First-principles data

At the rVV10 level, CrAlS3 [Cmc21] (on the lattice of CrAlSe3) (remark: without LO-TO splitting) shows a highest zone-center phonon of 420 cm-1.

At the DFT-PBEsol level, Ni2VPO7 [Cm] shows an electron effective mass of 2.33 m_e.

At the DFT-HSE06 level, SrAuZn₂Ga [Imm2] (at the lattice parameters of SrCuZn₂Ga) shows a calculated band gap of 0.0 eV.

According to DFT-PBEsol, Hf₂As₃S [P4mm] has a lowest optical phonon at the zone centre (negative if imaginary) of 76.44 cm⁻¹, a resistivity from phonons at 300 K (in the basal plane) of 13.02 μΩ cm, a resistivity from phonons at 300 K (along c) of 261.1 μΩ cm, an electron-phonon coupling constant λ of 0.380 and an electrons' mean free path at 300 K of 11.27 nm.

At the PBEsol+U level, Na6S2Se [I4/mmm] shows an electron effective mass of 0.26 m_e.

When unstrained SiC (6-layer polytype, P63mc) is measured, the volume is 10.36 Å³/atom (diffraction). According to DFT-PBEsol, moissanite-6H (SiC) ((101̄0) biaxial strain, ε = +0.5%) has a volume of 10 Å³/atom.

According to GAM, Y₂LiSn [P4/mmm] (remark: doubtful: it relaxed to a cell whose proportions differ from the given one's by over 8%) has a density of states within about 0.2 eV of the Fermi level of 0.838 states/eV per atom, a mean Fermi velocity of 3.270 10⁵ m/s, a Drude plasma energy (mean over directions) of 3.482 eV, a Drude plasma energy (in the basal plane) of 3.536 eV, a Drude plasma energy (along c) of 3.371 eV and a resistivity times mean free path, ρλ (mean over directions) of 16.46 10⁻¹⁶ Ω m².

According to AM05, TiNiGe [Pnma] (-0.75% biaxial strain in the (001) plane) has a volume of 13 Å³/atom.

According to DFT-HSE06, BaSrCdMoO₆ [F4̄3m] has a calculated smallest direct gap of 3.969 eV.

According to optB88-vdW, Hf₂TiSiC₄ [P3m1] has a volume of 14 Å³/atom.

According to DFT-PBEsol, Tl₂H₂I₃Br [Fmm2] has a longitudinal speed of sound in a polycrystal of 2.027 km/s, a transverse speed of sound in a polycrystal of 1.049 km/s and an elastic Debye temperature of 111.8 K.

At the DFT (LDA) level, Ag₂CdGeSe₂Te₂ [C2] (+1% [010] uniaxial strain) (remark: without LO-TO splitting) shows a highest zone-center phonon of 251 cm-1.